DFT results

Task: estimate the PBEsol+D3 result for the (100) orthorhombic zinc germanium nitride surface (Pna2<sub>1</sub>, orthorhombic) (film 13.6 angstroms in thickness).
Answer: E<sub>vac</sub> − E<sub>VBM</sub> 5.4 eV

Task: estimate the HSE06@PBE result for a neutral vacant O site in α-gallium(III) oxide (40-atom host supercell).
Answer: computed largest spacing between adjacent energy levels near the Fermi level 3.125 eV and computed ε(lowest unoccupied) − ε(highest occupied) 3.125 eV
When undoped Ga2O3 (α, corundum, R-3c) is measured, the band gap is 5.1 eV.

Task: estimate the PBEsol result for In7Bi (P-6m2) (remark: doubtful: the k-mesh, or the interpolation on it, may be too coarse).
Answer: DOS near E<sub>F</sub> (about ±0.4 eV) 0.509 states/eV per atom

Task: estimate the GFN1-xTB (tight binding) result for monoclinic AsB<sub>6</sub>N<sub>3</sub>P<sub>2</sub> (Cm, monoclinic).
Answer: DOS near E<sub>F</sub> (about ±0.4 eV) 0.000 states/eV per atom

Q: What does LDA give for a nanosheet of α-titanium tribromide (1L)?
A: The DOS near E<sub>F</sub> (about ±0.2 eV) is 0.766 states/eV per atom, the DOS spin polarization near E<sub>F</sub> is 98.25 % and the maximum local spin moment is 0.850 Bohr magnetons.

Q: What does rev-vdW-DF2 give for a neutral W-on-Se antisite defect (next to 3 W) in trigonal MoSe<sub>2</sub>Te<sub>2</sub>W (P3m1, trigonal) (24-atom host supercell)?
A: The computed largest spacing between adjacent energy levels near the Fermi level is 0.382 eV and the computed ε(lowest unoccupied) − ε(highest occupied) is 0.000 eV.

Task: estimate the PBEsol result for the (11-20) rhombohedral CoPtSi<sub>4</sub> surface (R-3m, rhombohedral) (film 7.7 angstroms in thickness).
Answer: work function φ 5.1 eV

Task: estimate the r2SCAN+rVV10 result for rutile SnO2 (P42/mnm).
Answer: computed band-gap energy 1.3 eV
Experiment gives it a band gap of 3.5 eV (rutile).

Task: estimate the PBE result for the (11-20) hexagonal BrN<sub>2</sub>ScV<sub>2</sub> surface (P-6m2, hexagonal) (film 9.4 angstroms in thickness).
Answer: work function φ 3.6 eV

Task: estimate the HSE06@PBE result for the (100) surface of InGa2N3 (Cmc21) (5.0 Å film).
Answer: computed direct band gap 2.237 eV

Q: What does r2SCAN give for AlPb5S2Se2Te2 (Cm) (far pair)?
A: The minimum Al–Al separation is 5.779 angstrom.

Task: estimate the PBEsol result for the (010) orthorhombic Co<sub>2</sub>Fe<sub>3</sub> surface (Fmmm, orthorhombic) (film 4.0 angstroms in thickness) (remark: doubtful).
Answer: DOS near E<sub>F</sub> (about ±0.2 eV) 0.849 states/eV per atom and DOS spin polarization near E<sub>F</sub> -60.86 %

Q: What does PBE+D3(BJ) give for tetragonal AuCsI<sub>3</sub> (I4/mmm, tetragonal) (remark: doubtful: it includes the strain energy of another functional's geometry)?
A: The formation energy from the elements is -1.0 eV per atom.

Task: estimate the PBEsol result for substitutional Pt on the Ni site in orthorhombic GeNiPdSi (Pmc2<sub>1</sub>, orthorhombic) (1 in every 8 substituted).
Answer: lattice parameter along the a axis 3.428 angstrom, b 5.948 angstrom, lattice constant c 5.499 angstrom, mean dopant–neighbour distance over the 6 closest atoms 2.490 angstrom and change in average atomic volume 1.592 %

Q: What does PBEsol give for tetragonal ZrO<sub>2</sub> (zirconium dioxide) (P4<sub>2</sub>/nmc, tetragonal)?
A: The average volume per atom is 11 Å³/atom.
In experiments on it, the volume is 11.13 Å³/atom (diffraction).

Task: estimate the r2SCAN result for a neutral In-on-Sb antisite defect in orthorhombic AlInPSb (Pmm2, orthorhombic) (32-atom host supercell).
Answer: mean outward NN displacement Δr around the defect -0.027 angstrom and maximum atomic displacement in the host lattice 0.411 angstrom

Q: What does PBEsol give for Mg substituting for Li in hcp Li (P63/mmc) (1 in 48)?
A: The lattice parameter along the a axis is 3.073 angstrom, the lattice constant c is 4.988 angstrom, the mean dopant–neighbour distance over the 12 closest atoms is 3.061 angstrom and the change in average atomic volume is -0.063 %.

Task: estimate the PBE result for the (110) cubic AgSe surface (F-43m, cubic) (film 8.3 angstroms in thickness) (remark: doubtful: it includes the strain energy of another functional's geometry).
Answer: surface formation energy 0.2 J m-2

Q: What does r2SCAN give for substitutional B on the N site (site 1 of 2) in orthorhombic CHf<sub>4</sub>N<sub>3</sub> (Cmmm, orthorhombic) (B doping level: 16.7%)?
A: The DOS near E<sub>F</sub> (about ±0.4 eV) is 0.214 states/eV per atom.

Q: What does r2SCAN give for the (11-20) trigonal Pb<sub>2</sub>S<sub>2</sub>SeSn surface (P3m1, trigonal) (film 8.5 angstroms in thickness)?
A: The E<sub>vac</sub> − E<sub>VBM</sub> is 4.6 eV.

Task: estimate the PBE+D3(BJ) result for Bi2Sb2SeTe5 (C2/m).
Answer: mean interlayer spacing ⟨d⟩ 9.971 angstrom

Task: estimate the PBE+D3(BJ) result for hexagonal Mo<sub>3</sub>Se<sub>8</sub>Ta (P-6m2, hexagonal).
Answer: lattice parameter along the a axis 3.315 angstrom and lattice constant c 25.32 angstrom

Q: What does PET-MAD-S 1.6 (machine-learned potential) give for orthorhombic GeN<sub>4</sub>Si<sub>2</sub> (Imma, orthorhombic)?
A: The energy of mixing ΔE<sub>mix</sub> (reference states: Ge<sub>3</sub>N<sub>4</sub> and Si<sub>3</sub>N<sub>4</sub>, both in space group Fd-3m) is 49.79 meV per atom.

Q: What does PBEsol give for rhombohedral LiNaO<sub>6</sub>Ta<sub>2</sub> (R3, rhombohedral)?
A: The C33 is 241.3 GPa, the C44 is 78.79 GPa, the highest Gamma-point phonon wavenumber of the calculated cell is 926.5 cm-1, the ν<sub>H</sub> is 0.224, the polycrystalline longitudinal elastic wave velocity v<sub>l</sub> is 5.675 km s⁻¹ and the polycrystalline transverse sound velocity is 3.383 km s⁻¹.

Q: What does LDA give for P substituting for C (site 6 of 6) in SnSi5C6 (P3m1) (1 in 24) (remark: doubtful)?
A: The net μ<sub>spin</sub> per cell is 0.001 Bohr magnetons and the maximum local spin moment is 0.000 Bohr magnetons.

Q: What does PBEsol give for tetragonal AgAl<sub>2</sub>Co (P4/mmm, tetragonal)?
A: The average volume per atom is 14 Å³/atom.

Task: estimate the LDA result for the (11-20) rhombohedral CdTe<sub>2</sub>Zn surface (R3m, rhombohedral) (film 6.6 angstroms in thickness).
Answer: conduction band minimum below the vacuum level 3.8 eV

Task: estimate the PET-OMAD-S (machine-learned potential) result for monoclinic Pd<sub>2</sub>Pt<sub>3</sub> (C2/m, monoclinic).
Answer: Voigt–Reuss–Hill shear modulus 50.94 GPa and polycrystalline Young's modulus (Hill) 142.8 GPa

Task: estimate the r2SCAN result for a neutral Si-on-W antisite defect (next to 2 Ge and 8 Si) in orthorhombic Ge<sub>3</sub>Si<sub>5</sub>W<sub>4</sub> (Amm2, orthorhombic) (24-atom host supercell).
Answer: DOS near E<sub>F</sub> (about ±0.4 eV) 0.243 states/eV per atom

Q: What does r2SCAN+D3(BJ)-ATM give for rhombohedral MgO<sub>8</sub>SiSnZn<sub>3</sub> (R3m, rhombohedral)?
A: The average volume per atom is 10 Å³/atom.

Q: What does HSE06@PBE give for the (11-20) trigonal CdSSeZn surface (P3m1, trigonal) (film 4.1 angstroms in thickness)?
A: The conduction band minimum below the vacuum level is 3.4 eV.

Q: What does optB88-vdW give for substitutional Mg on the Al site (site 1 of 2) in triclinic AlAs<sub>3</sub>Ga<sub>2</sub> (P1, triclinic) (1 in every 4 substituted) (remark: doubtful: it includes the strain energy of another functional's geometry)?
A: The energy of substitution is 0.8 eV.